rhombohedral EuO [#160] | PBEsol (remark: not the ground state) | volume per atom 19.5 Å³ per atom; vs measured: EuO (Fm-3m): volume 17.01 Å³/atom (diffraction)
CdSnSbBi [R3m] | PBE | volume per atom 37.5 Å³ per atom